tetragonal Ti2Si3C5 (I-4m2) by HSE06 -> mean atomic volume 11.3 Å³ per atom
monoclinic BeZnAt4 (C2) by HSE06+D3 -> mean atomic volume 41.5 Å³ per atom
orthorhombic Al5PN2Sb2 (Imm2) by PET-OMat-S (machine-learned potential) -> mean atomic volume 18.6 Å³ per atom
BaYCuS3 (Cmcm) by r2SCAN+D3(BJ) -> mean atomic volume 22.7 Å³ per atom
rhombohedral Sr2PAt (R-3m) by r2SCAN -> mean atomic volume 36.0 Å³ per atom
tetragonal Ta2Hf5 (I4/mmm) by optB88-vdW -> mean atomic volume 21.0 Å³ per atom
SrNb2O6 (C2/m) by LDA -> mean atomic volume 14.1 Å³ per atom; vs lab value: SrNb2O6 (P21/c): volume 13.18 Å³/atom (diffraction)
tetragonal Ca3SbIBr2 (P4/mmm) by rMS-RPBEl -> mean atomic volume 36.1 Å³ per atom
tetragonal Au2ZnSiO4 (I-4) by HSE06 -> mean atomic volume 13.3 Å³ per atom
tetragonal Zn2SnTe4 (P-42m) by PBEsol -> mean atomic volume 30.9 Å³ per atom
BeHgGe2P4 (I-4) by MACE-MPA-0 (machine-learned potential) -> mean atomic volume 20.1 Å³ per atom
BeZn5SSe5 (Pm) by r2SCAN -> mean atomic volume 21.2 Å³ per atom
cubic perovskite BaMoO3 (Pm-3m), +1% uniaxial strain along [001] by HSE06 -> mean atomic volume 13.0 Å³ per atom
orthorhombic ordered TlOCl0.5I0.5 (Pmm2) by r2SCAN+D3(BJ) -> mean atomic volume 23.6 Å³ per atom
SiSn (Pmma) by HSE06 -> mean atomic volume 26.8 Å³ per atom
rhombohedral AuNiO2 (R-3m) by SevenNet-0 (machine-learned potential) -> mean atomic volume 12.1 Å³ per atom
monoclinic Pb2CdSn3S6 (C2/m) by SevenNet-l3i5 (machine-learned potential) -> mean atomic volume 25.5 Å³ per atom
trigonal Ca2H3Br (P-3m1) by r2SCAN -> mean atomic volume 15.0 Å³ per atom
orthorhombic CdBe3S3Se (Pmm2), ε_[100] = -3%, uniaxial by PBEsol -> mean atomic volume 16.9 Å³ per atom
cubic ZnTiIrGa (F-43m) by LDA -> mean atomic volume 13.9 Å³ per atom
MgCd2HgSe4 (I-42m) by PET-MAD-S 1.6 (machine-learned potential) -> mean atomic volume 28.4 Å³ per atom
trigonal PbCdSTe (P3m1) by PET-OMAD-S (machine-learned potential) -> mean atomic volume 33.0 Å³ per atom
Ti2CdCl4 (C2/m), at 2 GPa by r2SCAN+rVV10 -> mean atomic volume 22.0 Å³ per atom
hexagonal LuAuO2 (P6_3/mmc) by PBEsol -> mean atomic volume 15.4 Å³ per atom